DFT results

Q: What does PBE+D3(BJ) give for NbSe2 [P6_3/mmc, No. 194] (at 1 GPa)?
A: The average DOS within approximately ±0.2 eV of the Fermi level is 0.838 states/eV per atom, the unscreened plasma energy averaged over polarisation directions is 3.247 eV, the bare in-plane plasma frequency ω_p,ab is 3.578 eV, the c-axis unscreened plasma energy is 2.455 eV, the product of resistivity and electron mean free path, averaged over directions is 14.76 10⁻¹⁶ Ω m² and the in-plane ρλ product is 11.84 10⁻¹⁶ Ω m².
When NbSe2 (P63/mmc) is measured, the plasma energy is 1.21 eV (along c, from the integrated optical conductivity, on a single crystal) and the plasma energy is 2.71 eV (in the basal plane, from the integrated optical conductivity, on a single crystal).

Task: estimate the DFT (LDA) result for CuGaS2 [P4/mmm, No. 123] (-0.8% uniaxial strain along [001]).
Answer: average DOS within approximately ±0.2 eV of the Fermi level 0.350 states/eV per atom, ⟨v_F⟩ 7.340 10⁵ m/s, strain-induced change in total energy 0.632 meV/atom and tension-positive uniaxial stress -1.713 GPa